Computed values

1. orthorhombic InAl₂P₃ (space group Cmc2₁): DFT (PBE) (remark: doubtful) electron band mass 0.34 m0
2. rhombohedral ordered HgS₀.₅Se₀.₅ (space group R-3m): DFT (PBE) N(E) within ~0.2 eV of EF 0.486 states/eV per atom, ⟨vF⟩ 5.387 10⁵ m/s, G_VRH 16.75 GPa, Young's modulus E in the Hill approximation 46.06 GPa, c11 85.92 GPa, c12 50.70 GPa
3. monoclinic TaSiC₂ (space group Pm), -1% biaxial strain in the (001) plane: DFT (LDA) cell volume per atom 11.7 Å³ per atom
4. Sn3Si5 (space group R3m): DFT (PBE) formation enthalpy 0.16 eV/atom
5. ordered WS₀.₅Se₁.₅, two-dimensional crystal: DFT (PBE) formation enthalpy -0.62 eV/atom
6. orthorhombic WNbSi₄ (space group Cmme): DFT (PBEsol) N(E) within ~0.4 eV of EF 0.254 states/eV per atom
7. thortveitite-type Mg₂As₂O₇ (space group C2/m), +2% uniaxial strain along [100]: PET-OMat-S (machine-learned potential) cell volume per atom 12.4 Å³ per atom; vs lab value: unstrained Mg2As2O7 (C2/m): volume 11.77 Å³/atom (diffraction)
8. orthorhombic ordered LiTa₀.₅Nb₀.₅O₃ (space group Amm2): r2SCAN0 computed electronic band gap 6.06 eV
9. hexagonal Mg₂NbTe₂ (space group P6₃/mmc): optB88-vdW (remark: doubtful: it includes the strain energy of another functional's geometry) formation enthalpy 0.32 eV/atom
10. ordered Hf₀.₅Zr₀.₅Se₁.₅Te₀.₅, two-dimensional crystal, +1% biaxial strain in its plane: DFT (PBEsol) (remark: doubtful) N(E) within ~0.2 eV of EF 0.105 states/eV per atom
11. triclinic PdPtTe₄O₁₀ (space group P-1): rVV10 formation enthalpy -0.91 eV/atom
12. rhombohedral InGaS₃ (space group R3c), +4.5% shear strain between [11-20] and [1-100]: HSE06@PBE (remark: doubtful: the step to a band edge, which was taken from another method's bands, may not hold here) computed electronic band gap 0.94 eV; vs lab value: unstrained InGaS3 (P61): band gap 2.73 eV (imaging spectroscopic ellipsometry)
13. rhombohedral NaYAsBr (space group R3m), at 4 GPa: DFT (LDA) computed electronic band gap 1.63 eV
14. trigonal HfVTiO₆ (space group P3m1), at 10 GPa: hybrid DFT (HSE06) computed electronic band gap 0.00 eV
15. CuCrTiS4 (space group Imma), -0.5% biaxial strain in the (100) plane: DFT (LDA) N(E) within ~0.4 eV of EF 0.330 states/eV per atom, spin polarization near the Fermi level 36.67 %, maximum atom-resolved spin moment 3.040 μB
16. trigonal CsAu₃S₂ (space group P-3m1): PBE+U computed electronic band gap 2.10 eV